Calculated properties

MgGa3 (space group P4/mmm)
functional: DFT-r2SCAN
mean atomic volume: 17.7 Å^3/atom

Nb5Fe (space group P4/mmm, tetragonal)
functional: HSEsol
mean atomic volume: 16.6 Å^3/atom

hexagonal-diamond Ge (space group P63/mmc), -3% uniaxial strain along [1-100]
functional: PET-MAD-S 1.6 (machine-learned potential)
mean atomic volume: 22.6 Å^3/atom
experiment: unstrained Ge (Fd-3m): volume = 22.64 Å³/atom (298 K, diffraction)

Mo2Si (space group I4/mcm)
functional: mBEEF
mean atomic volume: 14.2 Å^3/atom

CuGaC4N4 (space group P-43m, cubic)
functional: r2SCAN+D3(BJ)-ATM
mean atomic volume: 19.5 Å^3/atom

BeAl2Te3Se (space group P1)
functional: DFT-r2SCAN
mean atomic volume: 27.5 Å^3/atom

W2GaP (space group P4mm, tetragonal)
functional: DFT-r2SCAN
mean atomic volume: 14.6 Å^3/atom

rhombohedral LaAlO3 (space group R-3c, rhombohedral)
functional: r2SCAN+D4
mean atomic volume: 10.8 Å^3/atom
experiment: volume = 10.85 Å³/atom (diffraction)

LiGaSeS (space group I2_12_12_1, orthorhombic)
functional: HSEsol
mean atomic volume: 21.0 Å^3/atom

Ti3MoIn2 (space group P4/mmm, tetragonal)
functional: PET-MAD-S 1.6 (machine-learned potential)
mean atomic volume: 18.0 Å^3/atom

FeCoS2 (space group P-4m2)
functional: DFT (LDA)
mean atomic volume: 14.8 Å^3/atom

Pt2Cu5Ni (space group I4/mmm, tetragonal), under biaxial strain of +2% in the (100) plane
functional: PET-OMAD-S (machine-learned potential)
mean atomic volume: 12.5 Å^3/atom

La2Zn3Hg3Si2 (space group C2, monoclinic)
functional: r2SCAN+SOC
mean atomic volume: 20.9 Å^3/atom

Sr2N2Cl (space group C2/c, monoclinic)
functional: r2SCAN+D3(BJ)-ATM
mean atomic volume: 19.6 Å^3/atom

ScAg3As2O8 (space group C2/m, monoclinic)
functional: DFT-r2SCAN
mean atomic volume: 13.3 Å^3/atom

Ti4InGeN2 (space group P-6m2)
functional: r2SCAN+D3(BJ)-ATM
mean atomic volume: 13.4 Å^3/atom